First-principles data

Sn2Rh [Fm-3m] (+1% (001) biaxial strain) was studied in PBEsol, where its density of states within about 0.2 eV of the Fermi level equals 0.391 states/eV per atom, its mean Fermi velocity equals 8.284 10⁵ m/s, its energy relative to the unstrained cell equals 1.957 meV/atom and its mean in-plane stress, positive in tension equals 1.532 GPa.

Within HSE06, TeO3 [R-3c] is found to have a theoretical band gap of 2.92 eV. As measured, TeO3 (R-3c) has a band gap of 3.1 eV (reanalysis of a published diffuse reflectance spectrum).

Cu3AuAl4 [P4/mmm] was studied in r2SCAN, where its density equals 7.476 g/cm³, its mean distance to the nearest neighbour equals 2.595 Å, its lattice constant a equals 2.915 Å, its lattice constant c equals 12.95 Å and its mean distance from the Cu site to its 8 nearest neighbours equals 2.570 Å.

Li4HF3 [Pm-3m] was studied in PBEsol+D3(BJ), where its hole mass (harmonic mean over directions) equals 1.933 m_e.

Within B3PW91, ordered Mg0.5Hg0.5Se [Pmn2_1] is found to have a theoretical smallest direct gap of 1.695 eV.

BN [Fmm2] (+4.5% shear strain between [100] and [010]) was studied in evGW0@r2SCAN, where its theoretical band gap equals 5.30 eV. In the lab, unstrained BN (h-BN, P63/mmc) shows a band gap of 6.1 eV.

Rh2Mn2Ca2AsP3 [C2] was studied in r2SCAN, where its theoretical band gap equals 0.00 eV.

ZrTiSnS6 [P3m1] (-1% uniaxial strain along [11-20]) was studied in r2SCAN+D3(BJ), where its mean transverse strain equals 0.217 %.

Within GW (G0W0@PBEsol), Cd3MgTeS3 [Cm] is found to have a theoretical band gap of 2.17 eV.

Within SevenNet-0 (machine-learned potential), Co4NbTa3Si4 [P-43m] is found to have a transverse speed of sound in a polycrystal of 2.218 km/s and an elastic Debye temperature of 303.8 K.

Within SCAN+rVV10, ordered Si0.5Ge0.25Sn0.25 [P3m1] (-3% (10-10) biaxial strain) is found to have a theoretical band gap of 0.00 eV.

Within r2SCAN, YAl2 [P6/mmm] is found to have a volume of 21.1 Å³/atom.